{"formula": "MgBaOPo", "sg": "P63mc, #186", "case": "(0001) biaxial strain, ε = +2%", "xc": "HISS+SOC", "volume [Å³ per atom]": 29.1}
{"formula": "Ru2MoMn3", "sg": "P4/mmm, #123", "xc": "PBEsol", "remark": "doubtful", "volume [Å³ per atom]": 12.9}
{"formula": "ordered Mg0.25Cd0.75Te", "sg": "P3m1, #156", "xc": "LDA", "volume [Å³ per atom]": 33.1}
{"formula": "BaGa4Ge3", "sg": "P4/mmm", "xc": "r2SCAN+SOC", "volume [Å³ per atom]": 21.8}
{"formula": "MoHf2N3", "sg": "Immm, #71", "xc": "HSE06", "volume [Å³ per atom]": 11.1}
{"formula": "ErOF", "sg": "P4/nmm, #129", "xc": "SevenNet-0 (machine-learned potential)", "volume [Å³ per atom]": 11.6}
{"formula": "ScTiAg4Al2", "sg": "P4/mmm", "xc": "HSE06", "volume [Å³ per atom]": 17.1}
{"formula": "TiGeO4", "sg": "I-4m2", "case": "1 + 1 superlattice", "xc": "PET-MAD-S 1.6 (machine-learned potential)", "volume [Å³ per atom]": 11.0}
{"formula": "Fr3HBr2", "sg": "P-3m1, #164", "xc": "r2SCAN", "volume [Å³ per atom]": 46.3}
{"formula": "WCaO4", "sg": "I41/a, #88", "xc": "PET-OMat-S (machine-learned potential)", "volume [Å³ per atom]": 13.6, "experiment": "volume = 13.03 Å³/atom (diffraction)"}
{"formula": "3R-WS2", "case": "+1.2% [11-20] uniaxial strain", "xc": "GFN1-xTB (tight binding)", "remark": "doubtful: it relaxed to a cell whose proportions differ from the given one's by over 8%", "volume [Å³ per atom]": 17.1, "experiment": "unstrained WS2 (R3m): volume = 17.74 Å³/atom (diffraction)"}
{"formula": "ordered Sn0.5Ge0.5", "sg": "P63mc, #186", "case": "+1% [0001] uniaxial strain", "xc": "PET-OMAD-S (machine-learned potential)", "volume [Å³ per atom]": 28.7}
{"formula": "ordered Cd0.5Mg0.5S", "sg": "P4/mmm, #123", "xc": "PET-OMAD-S (machine-learned potential)", "volume [Å³ per atom]": 18.7}
{"formula": "ordered NiSn1.25Ge0.75", "sg": "P-43m, #215", "case": "+2.4% [001] uniaxial strain", "xc": "r2SCAN+SOC", "volume [Å³ per atom]": 18.5}
{"formula": "ordered InAs0.6Sb0.4", "sg": "Imm2, #44", "xc": "WC", "volume [Å³ per atom]": 31.0}
{"formula": "L21 GaMnCo2", "xc": "HSE06", "remark": "doubtful", "volume [Å³ per atom]": 13.6}
{"formula": "LuCuOTe", "sg": "P4/nmm", "xc": "PBEsol", "volume [Å³ per atom]": 17.4}
{"formula": "AlCu2La", "sg": "R-3m, #166", "xc": "PBEsol", "volume [Å³ per atom]": 19.2}
{"formula": "ordered In0.8Ga0.2P0.8As0.2", "sg": "I-4m2, #119", "case": "under 1 GPa pressure", "xc": "r2SCAN+D3(BJ)-ATM", "volume [Å³ per atom]": 24.5}
{"formula": "NaCuC2", "sg": "P4/mmm", "case": "-1% uniaxial strain along [100]", "xc": "r2SCAN", "volume [Å³ per atom]": 16.9}
{"formula": "2H-AlCuO2", "sg": "P63/mmc, #194", "xc": "MS-B86bl", "volume [Å³ per atom]": 10.1, "experiment": "volume = 9.99 Å³/atom (diffraction)"}
{"formula": "rock-salt CaO", "case": "under 8 GPa pressure", "xc": "HSE06", "volume [Å³ per atom]": 13.0, "experiment": "CaO (Fm-3m) at ambient pressure: volume = 13.95 Å³/atom (298 K, diffraction)"}
{"formula": "Nb4CN3", "sg": "P-3m1, #164", "xc": "r2SCAN-L", "volume [Å³ per atom]": 10.8}
{"formula": "RuCu8", "sg": "I4/mmm", "xc": "MACE-MPA-0 (machine-learned potential)", "volume [Å³ per atom]": 12.3}
{"formula": "ordered Mg0.8Cd0.2S", "sg": "I-4m2, #119", "xc": "r2SCAN", "volume [Å³ per atom]": 23.1}
{"formula": "zinc-blende MgSe", "sg": "F-43m", "case": "-1.2% biaxial strain in the (111) plane", "xc": "TM", "volume [Å³ per atom]": 25.6}
{"formula": "Sn6STe5", "sg": "P-3m1, #164", "xc": "r2SCAN", "volume [Å³ per atom]": 30.9}
{"formula": "AgAl", "sg": "Amm2", "xc": "SevenNet-l3i5 (machine-learned potential)", "volume [Å³ per atom]": 18.2, "experiment": "AgAl (R-3m): volume = 17.18 Å³/atom (diffraction)"}
{"formula": "V2HfSiC4", "sg": "P3m1, #156", "xc": "WC", "volume [Å³ per atom]": 12.1}
{"formula": "ordered Si0.5Sn0.5", "sg": "Cm, #8", "case": "under 6 GPa pressure", "xc": "BEEF-vdW", "volume [Å³ per atom]": 25.4}
{"formula": "Cu3Ir", "sg": "P-6m2, #187", "xc": "vdW-DF-C09", "volume [Å³ per atom]": 12.4}
{"formula": "Co5Al", "sg": "Amm2", "xc": "PET-OMat-S (machine-learned potential)", "volume [Å³ per atom]": 11.2}